zirconium disilicide (space group #65); r2SCAN; volume: 17.0 Å³/atom; vs lab value: ZrSi2 (Cmcm): volume = 16.71 Å³/atom (diffraction)